DFT results

CaRu2P2 (space group I4/mmm) by r2SCAN -> bulk modulus K 104 GPa
NiLa₂As₂ (space group P6₃/mmc, No. 194) by r2SCAN -> bulk modulus K 88 GPa
PtIrMg₄Si₂ (space group P6̄m2, No. 187) by r2SCAN -> bulk modulus K 113 GPa
indium vanadate-I by r2SCAN -> bulk modulus K 131 GPa; vs observed: InVO4 (Cmcm): bulk modulus = 69 GPa (powder, synchrotron X-ray diffraction in a diamond-anvil cell)
Li2WO4-IV (space group C2/c) by r2SCAN -> bulk modulus K 79 GPa
La3Zn2Ge4 (space group C2/m) by r2SCAN -> bulk modulus K 72 GPa
Bi₂YSbO₈ (space group Cmmm, No. 65) by r2SCAN -> bulk modulus K 154 GPa
C₅H₄BrCl₂CuN (space group C2/c, No. 15) by r2SCAN+rVV10 -> bulk modulus K 14 GPa
β-calcium metaphosphate by r2SCAN -> bulk modulus K 56 GPa
SnCs₂Te₂Se (space group C2/m, No. 12) by r2SCAN+rVV10 -> bulk modulus K 11 GPa
Rh₇Sr₃B₂ (space group R3̄m, No. 166) by r2SCAN -> bulk modulus K 127 GPa
β-cadmium diphosphide (space group P4₃2₁2, No. 96) by r2SCAN -> bulk modulus K 62 GPa
SrMg3Si3 (space group Cmcm) by r2SCAN -> bulk modulus K 57 GPa
Zn₄AuHf (space group P6/mmm, No. 191) by r2SCAN -> bulk modulus K 120 GPa
SrLa2Ru (space group P-3m1) by r2SCAN -> bulk modulus K 23 GPa
Ru₂SrC₂ (space group Fddd, No. 70) by r2SCAN -> bulk modulus K 194 GPa
SbAs (antimony arsenide) (space group R3m, No. 160) by r2SCAN+rVV10 -> bulk modulus K 44 GPa
Ca2Pd4Ga5 (space group Fmmm) by r2SCAN -> bulk modulus K 93 GPa
AlZn₃Ba₄ (space group Pmm2, No. 25) by r2SCAN -> bulk modulus K 23 GPa
NiN₂H₆Br₂ (space group C2/m, No. 12) by r2SCAN+U+rVV10 -> bulk modulus K 23 GPa
C₂₅H₃₅NO₄ (space group P1, No. 1) by r2SCAN+rVV10 -> bulk modulus K 10 GPa
Al₃Sc₁₀Sb₃ (space group P6̄2m, No. 189) by r2SCAN -> bulk modulus K 77 GPa
Zn₂AuPtBa (space group I4mm, No. 107) by r2SCAN -> bulk modulus K 72 GPa
Sc₆SiAs₂S₃ (space group C2/m, No. 12) by r2SCAN -> bulk modulus K 93 GPa